Task: estimate the PET-OMAD-S+D3(BJ) (machine-learned potential) result for 6H-SiC ((11-20)-plane biaxial strain: +0.8%).
Answer: volume per atom 10.3 Å³/atom
Experimentally, unstrained SiC (6-layer polytype, P63mc) has a volume of 10.36 Å³/atom (diffraction).

Q: What does DFT (LDA) give for Be1 Te1 in #216?
A: The volume per atom is 21.5 Å³/atom.

Q: What does DFT (PBE) give for Bi2 Se1 Te3 Tl2 in #8?
A: The volume per atom is 34.7 Å³/atom.

Task: estimate the DFT (PBEsol) result for fcc Ag (under an applied pressure of 9 GPa).
Answer: volume per atom 15.6 Å³/atom
When Ag (Fm-3m) at ambient pressure is measured, the volume is 16.87 Å³/atom (diffraction).

Q: What does DFT (PBEsol) give for fcc Cu (under an applied pressure of 3 GPa)?
A: The volume per atom is 11.1 Å³/atom.
In experiments on Cu (Fm-3m) at ambient pressure, the volume is 11.81 Å³/atom (diffraction).

Q: What does PET-OMAD-S (machine-learned potential) give for Ag1 C1 N1 O1 in #160?
A: The volume per atom is 14.5 Å³/atom.

Task: estimate the DFT (PBE) result for zinc-blende CdS.
Answer: volume per atom 26.1 Å³/atom
Measurements on it find a volume of 24.81 Å³/atom (diffraction).

Q: What does PW91 give for δ-Al3Ni2?
A: The volume per atom is 13.9 Å³/atom.

Q: What does PET-MAD-S 1.6 (machine-learned potential) give for ordered Ge0.5Si0.5C in #115?
A: The volume per atom is 11.1 Å³/atom.

Task: estimate the DFT (PBEsol) result for C1 Hf1 N2 Nb2 in #164.
Answer: volume per atom 11.0 Å³/atom

Task: estimate the optB86b-vdW result for B2 CoAl in #221 (+2% uniaxial strain parallel to [001]).
Answer: volume per atom 11.5 Å³/atom

Q: What does DFT (PBE) give for PbSnSe2 in R-3m?
A: The volume per atom is 28.8 Å³/atom.

Task: estimate the rigid-ion Morse (force field) result for Mg2GeO4 in Fd-3m (+0.75% biaxial strain in the (001) plane).
Answer: volume per atom 10.4 Å³/atom
Experimentally, unstrained Mg2GeO4 (Fd-3m) has a volume of 10.01 Å³/atom (diffraction).

Task: estimate the PET-OMAD-S (machine-learned potential) result for rock-salt SrSe in #225.
Answer: volume per atom 29.7 Å³/atom
Experimentally, it has a volume of 30.23 Å³/atom (diffraction).

Task: estimate the PET-OMat-S (machine-learned potential) result for C3 V2 Zr1 in #139.
Answer: volume per atom 10.5 Å³/atom

Task: estimate the PET-MAD-S 1.6 (machine-learned potential) result for Sr1 Zn5 in #191.
Answer: volume per atom 18.2 Å³/atom
Measurements on Sr1 Zn5 (Pnma) find a volume of 19.59 Å³/atom (diffraction).

Q: What does PBE+D3 give for ordered Mg0.5Zn0.5O in #160 ((0001)-plane biaxial strain: -0.75%)?
A: The volume per atom is 12.0 Å³/atom.

Task: estimate the MACE-MPA-0 (machine-learned potential) result for B1 Ga1 P1 Sb1 in #156 (-3% uniaxial strain parallel to [0001]).
Answer: volume per atom 19.5 Å³/atom

Task: estimate the DFT (PBEsol) result for Ag2 Cu1 In1 in #119.
Answer: volume per atom 16.4 Å³/atom

Task: estimate the DFT (PBEsol) result for antiperovskite Sr3NSb in #221.
Answer: volume per atom 27.0 Å³/atom

Task: estimate the AM05 result for HgZnP in F-43m.
Answer: volume per atom 20.0 Å³/atom

Task: estimate the PET-OMAD-S (machine-learned potential) result for NaTaN2 in R-3m (-2.4% biaxial strain in the (11-20) plane).
Answer: volume per atom 11.4 Å³/atom

Task: estimate the PET-OMAD-S (machine-learned potential) result for Cl1 F3 Sr2 in #224.
Answer: volume per atom 19.4 Å³/atom

Q: What does rev-vdW-DF2 give for D022-TiGa3 ((001)-plane biaxial strain: +1%)?
A: The volume per atom is 15.8 Å³/atom.
Experiment gives unstrained TiGa3 (I4/mmm) a volume of 15.67 Å³/atom (diffraction).